{"formula": "Ti5Hf", "sg": "Amm2", "xc": "r2SCAN", "formation energy from the elements [eV/atom]": 0.0}
{"formula": "ordered MoAs0.5P0.5", "sg": "Pmm2", "xc": "PBEsol", "electronic density of states near the Fermi level (within about 0.4 eV) [states/eV per atom]": 0.437}
{"formula": "IrMnPt6", "sg": "I4/mmm", "case": "ε_biax = +2.4% in the (001) plane", "xc": "PBEsol", "electronic density of states near the Fermi level (within about 0.4 eV) [states/eV per atom]": 1.071, "maximum site-projected spin moment [μB]": 3.962, "strain energy E_s [meV atom⁻¹]": 16.42, "avg. in-plane stress (+ = tension) [GPa]": 7.045}
{"formula": "Ru9ScY2", "sg": "R-3m", "case": "in the Y2ScFe9 lattice", "xc": "PBEsol+DMFT", "largest paramagnetic-state d-shell local moment at long times [μB]": 0.278, "max. instantaneous d moment [μB]": 1.567, "quasiparticle mass enhancement 1/Z": 1.246}
{"formula": "Ba2CdS3", "sg": "Pnma", "case": "applied [100]–[001] shear of +1.8%", "xc": "rev-vdW-DF2", "calculated E_g [eV]": 2.0}
{"formula": "CGePb", "sg": "Ima2", "case": "at 9 GPa", "xc": "r²SCAN+rVV10", "electronic density of states near the Fermi level (within about 0.2 eV) [states/eV per atom]": 0.337}
{"formula": "CrIr6V", "sg": "P4/mmm", "xc": "PBEsol+DMFT", "largest paramagnetic-state d-shell local moment at long times [μB]": 1.344, "max. instantaneous d moment [μB]": 2.397, "quasiparticle mass enhancement 1/Z": 1.769}
{"formula": "Fe2Mn3Pt", "sg": "P-3m1", "case": "-3.6% biaxial strain parallel to (0001), zero out-of-plane strain", "xc": "PBEsol", "average nearest-neighbor distance [Å]": 2.396, "shortest Pt–X distance (X in the first shell) [Å]": 2.470, "longest Pt–neighbour distance in the first coordination sphere [Å]": 2.521}
{"formula": "C3H5N3O8", "sg": "Cmc21", "case": "at 8 GPa", "xc": "r²SCAN+D4", "remark": "doubtful", "hole eff. mass (directional harmonic avg.) [m_0]": 3.869}
{"formula": "MnReIr8", "sg": "P4/m", "case": "spins parallel", "xc": "r2SCAN", "maximum site-projected spin moment [μB]": 3.617}
{"formula": "CaLa2O4", "sg": "Fd-3m", "xc": "HSE06", "formation energy from the elements [eV/atom]": -3.2}
{"formula": "AuF6Rb2Rh", "sg": "Fm-3m", "case": "in the Rb2AgRhF6 lattice", "xc": "HSE06", "calculated min. direct gap [eV]": 2.972, "hole eff. mass (directional harmonic avg.) [m_0]": 1.050}
{"formula": "FeGaMnW", "sg": "P4222", "xc": "N12", "volume per atom [A^3/atom]": 12}
{"formula": "geversite (PtSb2)", "xc": "rev-vdW-DF2", "volume per atom [A^3/atom]": 24, "experiment": "volume 22.28 Å³/atom (diffraction)"}
{"formula": "CoFe3Ni7Pt", "sg": "Pmmm", "xc": "r²SCAN+rVV10", "formation energy from the elements [eV/atom]": -0.2}
{"formula": "Cd4STe3", "sg": "P-43m", "xc": "LDA", "hole eff. mass (directional harmonic avg.) [m_0]": 0.133}
{"formula": "ordered Hf0.75Ti0.25Se1.75Te0.25", "sg": "P3m1", "case": "in the Hf3ZrSe7Te lattice", "xc": "r²SCAN+rVV10", "electronic density of states near the Fermi level (within about 0.4 eV) [states/eV per atom]": 0.201}
{"formula": "BiLa2Te", "sg": "Pmmn", "xc": "HSE06", "remark": "doubtful: it includes the strain energy of another functional's geometry", "total energy with respect to the I41/amd-ordered phase [meV atom⁻¹]": 4.568}
{"formula": "BaPb3Pd", "sg": "I4mm", "xc": "BEEF-vdW", "volume per atom [A^3/atom]": 32}
{"formula": "SnClF3", "sg": "Cmcm", "case": "at 4 GPa", "xc": "rVV10", "calculated E_g [eV]": 1.5}
{"formula": "Y8Te3", "sg": "R-3m", "xc": "r2SCAN", "a [Å]": 3.965, "length of lattice vector c [Å]": 78.66, "crystallographic density D_x [g/cc]": 5.089, "average nearest-neighbor distance [Å]": 3.256, "shortest Y–X distance (X in the first shell) [Å]": 3.032, "longest Y–neighbour distance in the first coordination sphere [Å]": 3.965}
{"formula": "C6H10S2", "sg": "P21/c", "case": "+1.5% biaxial strain in the (001) plane", "xc": "HSE06+D3", "a [Å]": 5.334, "lattice parameter b [Å]": 14.05, "length of lattice vector c [Å]": 11.41, "crystallographic density D_x [g/cc]": 1.224, "average nearest-neighbor distance [Å]": 1.169, "shortest C–X distance (X in the first shell) [Å]": 1.082}
{"formula": "B4CCl6O", "sg": "R3m", "xc": "HSE06+D3", "calculated min. direct gap [eV]": 5.484, "hole eff. mass (directional harmonic avg.) [m_0]": 4.348}
{"formula": "C20H20S2", "sg": "P-1", "xc": "evGW0@r²SCAN", "calculated min. direct gap [eV]": 4.806}
{"formula": "VAu2", "sg": "P6/mmm", "xc": "OFR2", "remark": "not the ground state; doubtful", "formation energy from the elements [eV/atom]": 0.1}
{"formula": "CoPd2Si4Ti2", "sg": "P-3m1", "case": "[11-20] axis strained uniaxially by +1.6%", "xc": "PET-OMAD-S (machine-learned potential)", "strain energy E_s [meV atom⁻¹]": 1.504, "uniaxial normal stress (compression negative) [GPa]": 2.107}
{"formula": "F6NiSb", "sg": "R-3", "case": "at 3 GPa", "xc": "LDA (VWN)", "magnetization M [μ_B/atom]": 0.2}
{"formula": "Cu3Ni5Ru", "sg": "I-4m2", "xc": "PBEsol", "electronic density of states near the Fermi level (within about 0.2 eV) [states/eV per atom]": 1.546, "spin polarisation of the electronic states near the Fermi level [%]": -42.95, "maximum site-projected spin moment [μB]": 1.192}
{"formula": "In2Rh6SnTi3", "sg": "Immm", "xc": "r2SCAN", "volume per atom [A^3/atom]": 15}
{"formula": "ordered LaSbO2I1.5Br0.5", "sg": "I4mm", "xc": "HSE06+D3", "calculated E_g [eV]": 2.0}
{"formula": "FeO6Pb2Ta", "sg": "P4/mmm", "case": "ε_biax = -2.4% in the (110) plane", "xc": "LDA+U", "remark": "not the ground state", "maximum site-projected spin moment [μB]": 4.193, "experiment": "unstrained FeO6Pb2Ta (alloy, R3m): ordered moment 3.08 μB (for Fe, 10 K, neutron powder diffraction)"}
{"formula": "Cd3Hg2S4Se", "sg": "I-4m2", "xc": "r2SCAN", "hole eff. mass (directional harmonic avg.) [m_0]": 0.208}